r2SCAN+rVV10 run on MgAl2Se4 (space group I-4, tetragonal) finished: elastic shear modulus = 21 GPa, Young's modulus E = 55 GPa
r2SCAN+rVV10 run on CdSb2O6 (space group P-31m, trigonal) finished: elastic shear modulus = 57 GPa, Young's modulus E = 149 GPa
r²SCAN run on Ta4ReAs4 (space group I4/m, tetragonal) finished: elastic shear modulus = 83 GPa, Young's modulus E = 209 GPa
r²SCAN run on B2 ScCu (space group Pm-3m) finished: elastic shear modulus = 45 GPa, Young's modulus E = 116 GPa
r²SCAN run on IrGa4Al (space group I4/mcm) finished: elastic shear modulus = 39 GPa, Young's modulus E = 104 GPa
r2SCAN+rVV10 run on Er3As2Te (space group P-3m1, trigonal) finished: elastic shear modulus = 55 GPa, Young's modulus E = 135 GPa
r²SCAN run on NiSi26C27 (space group F-43m) finished: elastic shear modulus = 176 GPa, Young's modulus E = 420 GPa
r²SCAN run on SrRu2As2 (space group I4/mmm, tetragonal) finished: elastic shear modulus = 43 GPa, Young's modulus E = 110 GPa
r²SCAN run on Ca4TeS3 (space group Pm-3m, cubic) finished: elastic shear modulus = 37 GPa, Young's modulus E = 90 GPa
r²SCAN run on Hf4SnN3 (space group P63/mmc, hexagonal) finished: elastic shear modulus = 111 GPa, Young's modulus E = 282 GPa
r2SCAN+U run on MnBO3 (space group C2/c, monoclinic) finished: elastic shear modulus = 76 GPa, Young's modulus E = 196 GPa
r²SCAN run on Sc3GeS2 (space group Immm, orthorhombic) finished: elastic shear modulus = 66 GPa, Young's modulus E = 160 GPa
r²SCAN run on Ca5Pd2Bi (space group I4/mcm, tetragonal) finished: elastic shear modulus = 18 GPa, Young's modulus E = 46 GPa
r²SCAN run on NbPdGe (space group Pnma, orthorhombic) finished: elastic shear modulus = 66 GPa, Young's modulus E = 177 GPa
r²SCAN run on Mn3CrS6 (space group R-3, rhombohedral) finished: elastic shear modulus = 27 GPa, Young's modulus E = 71 GPa
r2SCAN+rVV10 run on Mg3CdO4 (space group P-43m, cubic) finished: elastic shear modulus = 39 GPa, Young's modulus E = 105 GPa
r²SCAN run on Ca2Cu3 (space group Cmcm) finished: elastic shear modulus = 21 GPa, Young's modulus E = 55 GPa
r²SCAN run on Ag8MnGa7O16 (space group C2/m, monoclinic) finished: elastic shear modulus = 46 GPa, Young's modulus E = 125 GPa
r²SCAN run on SmPd5As (space group P4/mmm, tetragonal) finished: elastic shear modulus = 43 GPa, Young's modulus E = 117 GPa
r²SCAN run on LuSF (space group R-3m, rhombohedral) finished: elastic shear modulus = 44 GPa, Young's modulus E = 113 GPa
r²SCAN run on NbMo2O8 (space group P-3m1, trigonal) finished: elastic shear modulus = 14 GPa, Young's modulus E = 36 GPa
r2SCAN+U+rVV10 run on Sc3MoO6 (space group R-3, rhombohedral) finished: elastic shear modulus = 74 GPa, Young's modulus E = 197 GPa
r²SCAN run on Li2Mg2Ag5 (space group P-1, triclinic) finished: elastic shear modulus = 24 GPa, Young's modulus E = 64 GPa
r2SCAN+rVV10 run on LiSr8Mn15Sb16 (space group Cm, monoclinic) finished: elastic shear modulus = 24 GPa, Young's modulus E = 62 GPa
r2SCAN+rVV10 run on N3SO2F (space group Cc) finished: elastic shear modulus = 8 GPa, Young's modulus E = 20 GPa
PBEsol run on PtB (space group R-3m) finished: elastic shear modulus = 66 GPa, Young's modulus E = 181 GPa
r²SCAN run on OsAl (space group Pm-3m, cubic) finished: elastic shear modulus = 133 GPa, Young's modulus E = 341 GPa
r²SCAN run on LiMgVO4 (space group Cmcm, orthorhombic) finished: elastic shear modulus = 61 GPa, Young's modulus E = 152 GPa
r²SCAN run on BaPd3In2 (space group P6/mmm, hexagonal) finished: elastic shear modulus = 39 GPa, Young's modulus E = 102 GPa
r2SCAN+rVV10 run on Ti5Si3 (space group P63/mcm, hexagonal) finished: elastic shear modulus = 105 GPa, Young's modulus E = 255 GPa [observed: shear modulus 96 GPa (single crystal, Hill average of elastic constants measured by resonance), Young's modulus 225 GPa (Mn5Si3 type)]
r²SCAN run on CrNb8Mo3O32 (space group P1, triclinic) finished: elastic shear modulus = 53 GPa, Young's modulus E = 140 GPa
r²SCAN run on YMoB3 (space group P21/m, monoclinic) finished: elastic shear modulus = 162 GPa, Young's modulus E = 385 GPa